Calculated properties

Compound; Symmetry; Case; Theory; Remark; Result; measured
NiAs-type magnesium telluride; -; -; r²SCAN; -; volume 26.3 Å³/atom; MgTe (P63mc): volume 32.42 Å³/atom (diffraction)
Re23OsAl24Si24H; P1; no spin; r²SCAN; -; volume 13.3 Å³/atom; -
SrLaWReN6; R3; neutral vacant N site (Va_N), nitrogen chemical potential at its upper limit; r²SCAN; -; formation energy 0.35 eV; -
KNa11Rh6F36; R3; (0001) surface; r²SCAN; may be polar; surface energy 0.30 J/m2; -